Calculated properties

Calculations on MnBeB3 (P2/m) with r2SCAN yield a formation enthalpy of -0.12 eV atom⁻¹.

With HSE06, we obtain for TlGdTi2O6 (Cmc21) a calculated bandgap energy of 2.99 eV.

With r²SCAN+rVV10, we obtain for the (100) facet of monoclinic (NO)(PF6) (nitrosonium hexafluorophosphate) (Cm) a surface formation energy of 0.24 J/m2.

Calculations on LiYF4 (I41/a) (temperature: 300) with r2SCAN yield a c-axis lattice thermal conductivity at 300 K from the Boltzmann transport equation with r2SCAN of 6.78 W/mK. As measured, it has a thermal conductivity of 7.2 W/(m K) (along c, 300 K).